Simulation summary

When a Co2 Ir1 Ni1(110) slab in Pmmm (8.4 Å slab) is calculated with PBE (remark: not the ground state), the total magnetic moment per atom is 1.2 μ_B/atom.
We ran PBEsol on the (100) surface of Ni2Cu in I4/mmm (6.2 Å film) and found that its total magnetic moment per atom is 0.4 μ_B/atom.
We ran PBE on a K1 Mn1 P1(100) slab in P4/nmm (7.6 Å slab) (remark: not the ground state) and found that its total magnetic moment per atom is 0.8 μ_B/atom.
When an As2 Cu1 Gd1(100) slab in P4/nmm (7.9 Å slab) is calculated with r2SCAN, the total magnetic moment per atom is 1.8 μ_B/atom.
As measured, Fe3Pt (Pm-3m) has a saturation moment per atom of 2.24 μB (Cu3Au type, 0 K, ordered state). When L12 Fe3Pt in Pm-3m is calculated with vdW-DF-cx, the total magnetic moment per atom is 2.1 μ_B/atom.
We ran MS2 on a Mn1 O3 Se1(100) slab in Pnma (12.0 Å slab) (remark: not the ground state) and found that its total magnetic moment per atom is 1.0 μ_B/atom.
We ran LDA on Al4 Co1 Ni1 Rh2 in P4/mmm and found that its total magnetic moment per atom is 0.0 μ_B/atom.
When a sheet of Zr2VSe6 is calculated with PBEsol, the total magnetic moment per atom is 0.1 μ_B/atom.
When YHo3N4 in Pm-3m is calculated with PBE, the total magnetic moment per atom is 1.5 μ_B/atom.
When the (001) surface of PdNi in Pmmn (5.4 Å film) is calculated with PBE, the total magnetic moment per atom is 0.6 μ_B/atom.
We ran PBEsol on a Co2 Ga3 Ir1(110) slab in P4/mmm (6.2 Å slab) and found that its total magnetic moment per atom is 0.1 μ_B/atom.
When a Fe2 O3 Sr1(100) slab in Cmmm (7.7 Å slab) is calculated with revPBE, the total magnetic moment per atom is 1.0 μ_B/atom.
We ran PBEsol on ordered Co2As0.75P0.25 in Pm and found that its total magnetic moment per atom is 0.1 μ_B/atom.
When CoIr2 in P-3m1 is calculated with PW91 (remark: doubtful), the total magnetic moment per atom is 0.5 μ_B/atom.
We ran optB86b-vdW on Co1 Cu1 in P-6m2 and found that its total magnetic moment per atom is 0.8 μ_B/atom.
When VWO4 in Pc is calculated with PBEsol, the total magnetic moment per atom is 0.2 μ_B/atom.
When Ge1 Mn3 (D0_22, I4/mmm) is measured, the saturation moment per atom is 0.23 μB (298 K, composition Mn3.4Ge). We ran PBEsol on Ge1 Mn3 in Pm-3m and found that its total magnetic moment per atom is 1.3 μ_B/atom.
We ran PBE on a Mn1 Zn1(110) slab in Pm-3m (4.2 Å slab) and found that its total magnetic moment per atom is 1.6 μ_B/atom.
Experiment gives CrSBr (Pmmn) a saturation moment per atom of 0.9167 μB (orthorhombic layered van der Waals, single crystal, in a saturating field, magnetization). When CrSBr in Pmmn is calculated with r2SCAN, the total magnetic moment per atom is 1.0 μ_B/atom.
We ran PBE on Fe1 Mo1 Si2 in P21 and found that its total magnetic moment per atom is 0.2 μ_B/atom.
When a Mn1 Se2 Zn1(11-20) slab in P3m1 (6.1 Å slab) is calculated with LDA, the total magnetic moment per atom is 1.2 μ_B/atom.
When Ge2 Mn1 Te4 in R3m is calculated with LDA, the total magnetic moment per atom is 0.5 μ_B/atom.
In experiments on Ni (Fm-3m), the saturation moment per atom is 0.62 μB (0 K). When hcp Ni in P63/mmc is calculated with WC, the total magnetic moment per atom is 0.6 μ_B/atom.
When a free-standing 2D crystal of Cu1 H2 O5 S1 in P-1 (N = 2 layers) is calculated with LDA+U, the total magnetic moment per atom is 0.1 μ_B/atom.